Computed values

1. CuSO₄·5H₂O [P1̄]: HSE06 hybrid DFT calculated band gap 4.37 eV
2. neodymium hexaboride [Pm3̄m]: HSE06+D3 isotropic shear modulus 123 GPa, E (polycrystalline average) 303 GPa, Poisson's ratio (polycrystalline average) 0.235, elastic stiffness constant C11 514 GPa, elastic stiffness constant C12 29.1 GPa, elastic stiffness constant C13 29.1 GPa; vs expt.: C11 = 469 GPa (single crystal, 200 K, ultrasonic), C12 = 73 GPa (single crystal, 200 K, ultrasonic)
3. cyanospinel potassium tetracyanomercurate: MS2 cell parameter a 12.866 angstrom; vs expt.: a = 12.79 Å (H1_1 (spinel type), diffraction)
4. Ti₂Ag [I4/mmm]: r2SCAN-L volume 17.2 Å^3/atom
5. manganese metagermanate [Pbca]: vdW-DF-cx m_spin(Mn) 4.03 μ_B; vs expt.: ordered moment = 4.27 μB (orthopyroxene (enstatite type), for Mn, 1.1 K, second Mn sublattice, neutron diffraction)
6. Ca2N [R-3m]: LAK volume 24.3 Å^3/atom; vs expt.: volume = 24.02 Å³/atom (298 K, diffraction)
7. Li2WO3(TeO3) [P21/c]: HSEsol cell parameter a 5.332 angstrom, cell parameter along the b axis 12.867 angstrom, unit-cell edge length c 8.435 angstrom, β 125.09 °
8. orthorhombic samarium chromite: GGA-PBE cell parameter a 5.577 angstrom, cell parameter along the b axis 7.677 angstrom, unit-cell edge length c 5.362 angstrom; vs expt.: a = 5.488, b = 7.626, c = 5.354 Å (powder, X-ray diffraction, on the paper's own axes)